According to MACE-MPA-0 (machine-learned potential), Ru5Ni (P-6m2) has a bulk modulus of 304 GPa.

According to DFT-LDA, BaLaTe2 (R-3m) ((0001) biaxial strain, ε = +2%) has a density of states within about 0.2 eV of the Fermi level of 0.492 states/eV per atom, a mean Fermi velocity of 5.408 10⁵ m/s, an energy relative to the unstrained cell of 4.833 meV/atom and a mean in-plane stress, positive in tension of 1.081 GPa.

At the MACE-MPA-0 (machine-learned potential) level, Hf4AgZn (P4/mmm) shows a bulk modulus of 117 GPa.

According to GGA-PBEsol, TaNbIn (I4mm) has a formation energy of 0.05 eV/atom.

At the BEEF-vdW level, BaYSe2F (P4/mmm) (-3% (001) biaxial strain, out-of-plane dimension fixed) shows a calculated band gap of 1.63 eV.

According to r²SCAN, SrLaAg2As2 (P-3m1) has a phonon-limited resistivity at 300 K of 90.4 μΩ cm.

According to r²SCAN, Na3Ag2AuF6 (C2/m) ((001) biaxial strain, ε = +0.8%) has a lattice constant a of 5.662 Å, a lattice constant b of 9.787 Å, a lattice constant c of 6.802 Å, a density of 5.457 g/cm³, a mean distance to the nearest neighbour of 2.091 Å and a shortest distance from Ag to its first shell of neighbours of 2.072 Å.

According to PBEsol on HSE06 bands + SOC, GaBP2 (P-4m2) (remark: doubtful) has an electron mobility at 300 K (in the basal plane) of 989.3 cm²/(V s) and a hole mobility at 300 K (along c) of 813.0 cm²/(V s).

When unstrained SiC (3-layer polytype, F-43m) is measured, the highest zone-centre phonon is 795 cm⁻¹ (Raman). At the GGA-PBEsol level, SiC (P3m1) (+1.5% biaxial strain in the (11-20) plane) (remark: without LO-TO splitting) shows a highest zone-center phonon frequency of 891 cm-1.

According to GGA-PBEsol, ZrGaSe (P4/nmm) (remark: without LO-TO splitting) has a highest zone-center phonon frequency of 232 cm-1.

At the GGA-PBEsol level, NiAu4Cd (P4/mmm) shows a formation energy of -0.04 eV/atom.

At the GGA-PBEsol level, Hf2ZrTaTi8 (C2/m) shows a bulk modulus of 123 GPa.